Computed values

| Crystal | Symmetry | Case | measured | Theory | Remark | Result |
|---|---|---|---|---|---|---|
| gallium aluminum phosphide (Ga$_{3}$AlP$_{4}$) | P3m1, trigonal | -2% uniaxial strain along [0001] | - | LDA | - | hole effective mass (harmonic mean over directions) 0.268 m₀; strain-induced change in total energy 4.466 meV atom⁻¹; σ$_{uniaxial}$ (tensile > 0) -3.558 GPa |
| Mg$_{2}$GeSiN$_{4}$ | Pc, monoclinic | +1.5% uniaxial strain along [100] | - | r2SCAN | - | theoretical band gap 4.20 eV |
| Ni$_{6}$GeSi | P4/mmm, tetragonal | +2% biaxial strain in the (001) plane, other dimensions held | - | PBE | doubtful: the average over energy may be far from the value at the Fermi level itself, and can even change the other way | near-Fermi-level density of states (DOS, window half-width ≈ 0.2 eV) 0.490 states/eV per atom |
| Pb3Si5 | Pmm2 | +1% biaxial strain in the (001) plane | - | PBE | - | near-Fermi-level density of states (DOS, window half-width ≈ 0.2 eV) 0.231 states/eV per atom; strain-induced change in total energy 1.002 meV atom⁻¹; average in-plane stress (σ$_{xx}$ + σ$_{yy}$)/2 (tensile > 0) 0.638 GPa |
| cobalt nickel silicide (CoNiSi$_{2}$) | Pmc2$_{1}$, orthorhombic | -1.5% biaxial strain in the (010) plane | - | GFN1-xTB (tight binding) | - | strain-induced change in total energy 3.747 meV atom⁻¹; average in-plane stress (σ$_{xx}$ + σ$_{yy}$)/2 (tensile > 0) -3.288 GPa |
| monoclinic HfO$_{2}$ | - | - | bulk modulus 195 GPa (X-ray diffraction under pressure) | PBEsol | - | compression modulus 196 GPa |
| W-Co-Ni compound WCoNi$_{2}$ | F-43m, cubic | - | - | PBEsol | - | theoretical density 12.92 g/cm^3; average nearest-neighbor distance 2.468 Å; lattice constant a 5.700 Å; mean distance between the tungsten site and the 8 closest atoms 2.468 Å |
| Bi$_{4}$AsO$_{4}$I | C2/m, monoclinic | -0.75% uniaxial strain along [001] | - | r2SCAN | - | mean atomic volume 20.3 Å³ per atom |
| La-In compound LaIn$_{3}$ | Pm-3m, cubic | - | - | PBE | - | compression modulus 51 GPa |
| Ga$_{2}$PAs | P3m1, trigonal | - | - | PET-MAD-S 1.6 (machine-learned potential) | - | compression modulus 71 GPa |
| scandium indium niobium oxide (ScInNb$_{2}$O$_{8}$) | P2, monoclinic | - | - | MACE-MPA-0 (machine-learned potential) | - | mean atomic volume 12.3 Å³ per atom |
| Sn$_{2}$GePb$_{2}$ | Imm2, orthorhombic | - | - | PBEsol | - | near-Fermi-level density of states (DOS, window half-width ≈ 0.2 eV) 0.203 states/eV per atom; isotropic shear modulus μ (Hill approximation) 15.70 GPa; VRH Young's modulus 41.44 GPa; VRH Poisson's ratio 0.320; polycrystalline P-wave velocity 2.930 km s⁻¹; v$_{t}$ (polycrystal) 1.509 km s⁻¹ |
| alpha-Ga$_{2}$O$_{3}$ | - | +1.5% uniaxial strain along [1-100] | unstrained Ga2O3 (corundum, R-3c): smallest direct gap 5.32 eV | r2SCAN+rVV10 | - | theoretical minimum direct band gap 3.554 eV |
| Na3As-type Rb$_{3}$Sb | - | - | - | PBEsol | - | mean atomic volume 47.7 Å³ per atom |
| potassium sodium manganese fluoride (KNaMn$_{2}$F$_{7}$) | Imma, orthorhombic | - | - | PBE+U | - | total magnetic moment per atom 0.82 Bohr magnetons per atom |
| Ge$_{2}$SbAsTe$_{5}$ | P3m1, trigonal | - | - | rev-vdW-DF2 | - | lattice constant a 4.213 Å; length of lattice vector c 16.89 Å; theoretical density 6.268 g/cm^3; average nearest-neighbor distance 2.957 Å; minimum first-shell coordination distance d$_{min}$ of Ge 2.962 Å; longest center-to-vertex distance in the Ge coordination polyhedron 3.011 Å |
| Na$_{2}$MnOF$_{4}$ | Cmc2$_{1}$, orthorhombic | - | - | PBE+U | - | mean atomic volume 14.2 Å³ per atom |
| magnesium zinc selenide (MgZnSe$_{2}$) | R3m, rhombohedral | - | - | MACE-MPA-0+D3(BJ) (machine-learned potential) | - | lowest optical-branch frequency at the BZ center (negative for an imaginary mode) 39.79 cm⁻¹ |
| cubic CsO$_{4}$Cl | F-43m, cubic | - | - | SevenNet-l3i5 (machine-learned potential) | - | lowest optical-branch frequency at the BZ center (negative for an imaginary mode) 27.81 cm⁻¹ |
| Al2S3 | Cc | - | - | PBEsol | - | hole effective mass (harmonic mean over directions) 1.388 m₀ |
| yttrium bismuth aluminum oxide (YBiAl$_{2}$O$_{6}$) | I-42m, tetragonal | - | - | MACE-MPA-0+D3(BJ) (machine-learned potential) | - | lowest optical-branch frequency at the BZ center (negative for an imaginary mode) -150.8 cm⁻¹ |
| Ag-Au-Sn compound Ag$_{5}$AuSn$_{2}$ | Pm, monoclinic | - | - | PET-OMat-S (machine-learned potential) | without LO-TO splitting | top zone-centre optical mode 137 cm⁻¹ |
| Mo2S3Se | - | sheet | - | PBEsol | - | hole effective mass (harmonic mean over directions) 0.598 m₀ |
| Co$_{6}$ZnGeC$_{2}$ | P4/mmm, tetragonal | - | - | LAK | - | near-Fermi-level density of states (DOS, window half-width ≈ 0.2 eV) 0.568 states/eV per atom |
| silver lithium tantalum oxide (AgLiTa$_{2}$O$_{6}$) | Cmmm, orthorhombic | at 3 GPa | - | PBE | - | mean atomic volume 11.9 Å³ per atom |
| iron nickel telluride (FeNiTe$_{2}$) | P-3m1, trigonal | -3% biaxial strain in the (10-10) plane | - | MACE-MPA-0 (machine-learned potential) | - | strain-induced change in total energy 13.02 meV atom⁻¹; average in-plane stress (σ$_{xx}$ + σ$_{yy}$)/2 (tensile > 0) -3.992 GPa |
| Ir-Pt-Cu-Al compound IrPtCu$_{9}$Al | Imm2, orthorhombic | -4.5% biaxial strain in the (001) plane, other dimensions held | - | MACE-MPA-0 (machine-learned potential) | - | strain-induced change in total energy 59.62 meV atom⁻¹; average in-plane stress (σ$_{xx}$ + σ$_{yy}$)/2 (tensile > 0) -19.32 GPa |
| copper nickel selenide (CuNiSe$_{2}$) | P3m1, trigonal | +1% biaxial strain in the (0001) plane | - | PBEsol | - | mean atomic volume 18.2 Å³ per atom |
| tin oxide (SnO$_{2}$) | P6$_{2}$22, hexagonal | - | SnO2 (P42/mnm): band gap 3.6 eV (0 K) | HSE06@PBE | - | theoretical band gap 3.72 eV |
| HfNBr | - | 2D form, +2% biaxial strain in its plane | - | PET-OMat-S+D3(BJ) (machine-learned potential) | - | lowest optical-branch frequency at the BZ center (negative for an imaginary mode) 47.83 cm⁻¹ |
| SbB3N4 | Imm2 | - | - | GFN1-xTB (tight binding) | - | near-Fermi-level density of states (DOS, window half-width ≈ 0.2 eV) 0.395 states/eV per atom |
| Ag-Al compound AgAl | R-3m, rhombohedral | +2.4% biaxial strain in the (0001) plane | - | EAM (force field) | doubtful: it relaxed to a cell whose proportions differ from the given one's by over 8% | strain-induced change in total energy 8.749 meV atom⁻¹; average in-plane stress (σ$_{xx}$ + σ$_{yy}$)/2 (tensile > 0) 3.169 GPa |